Task: estimate the DFT-PBEsol result for a Sn-on-Si substitution (Sn_Si) in C54 TiSi2 in Fddd (under -3% of biaxial strain in the (010) plane, 25% Sn).
Answer: average DOS within approximately ±0.4 eV of the Fermi level 0.393 states/eV per atom

Task: estimate the PET-MAD-S 1.6 (machine-learned potential) result for CuGaAsBr(11-20) surface in R3m (8.1 Å film).
Answer: surface energy per unit area 0.44 J m⁻²

Q: What does DFT-PBE give for B substituting for Si (site 2 of 8) in GeSi2 in P1 (1 in 16)?
A: The substitutional energy is 0.68 eV.

Task: estimate the DFT-PBEsol result for InGaAlAs3(0 1 0) surface in Cm (4.1 Å film).
Answer: surface energy per unit area 0.56 J m⁻²

Q: What does DFT-PBEsol give for a neutral P vacancy (site 2 of 5) in GaAl4P5 in Cm (30-atom cell)?
A: The net μ_spin per cell is 0.987 Bohr magnetons and the highest spin magnetic moment among all atomic sites is 0.146 Bohr magnetons.

When ScAlO3 (Pnma) is measured, the volume is 9.30 Å³/atom (293 K, diffraction).
Q: What does DFT-PBE give for ScAlO3 in R3c?
A: The mean atomic volume is 10.0 Å³ per atom.

Task: estimate the DFT-PBE result for Zn5S2Se2Te in I-4m2 (remark: doubtful).
Answer: hole effective mass (harmonic mean over directions) 0.278 m_0

Task: estimate the DFT-PBEsol result for GaAlSb2 in R3m (under +2.4% of biaxial strain in the (0001) plane ({111} on the underlying cubic axes)).
Answer: unit-cell edge length a 4.448 Å and c-axis lattice parameter 21.00 Å

Q: What does DFT-PBEsol give for a sheet of TaWSe4 in Pmmn (1 layer)?
A: The workfunction is 5.30 eV.

Task: estimate the DFT (r2SCAN) result for Si2CGe in I-42d.
Answer: unit-cell edge length a 4.974 Å and c-axis lattice parameter 9.634 Å

Task: estimate the DFT-PBE result for SnPbGe2 in R3m.
Answer: mean atomic volume 31.5 Å³ per atom

Q: What does DFT-PBE give for an In-on-Cr substitution (In_Cr) in NbMo2CrN4 in P-6m2 (1 in 4) (remark: doubtful: it includes the strain energy of another functional's geometry)?
A: The substitutional energy is 3.35 eV.

Task: estimate the DFT-PBE result for TlTaS3(0 1 0) surface in Pnma (5.3 Å film).
Answer: surface energy per unit area 0.29 J m⁻²

Task: estimate the DFT (LDA) result for Sn2GePb(11-20) surface in P3m1 (4.6 Å film).
Answer: valence band maximum below the vacuum level 4.76 eV

Task: estimate the DFT-PBEsol result for ZrSiSe(1 0 1) surface in P4/nmm (13.2 Å film).
Answer: mean distance to the closest neighbouring atom 2.648 Å, slab thickness between the outermost nuclei 12.58 Å and shortest interatomic distance 2.453 Å

Q: What does PBE0@PBE give for CaCd2P2(11-20) surface in P-3m1 (6.5 Å film)?
A: The conduction band minimum below the vacuum level is 3.43 eV.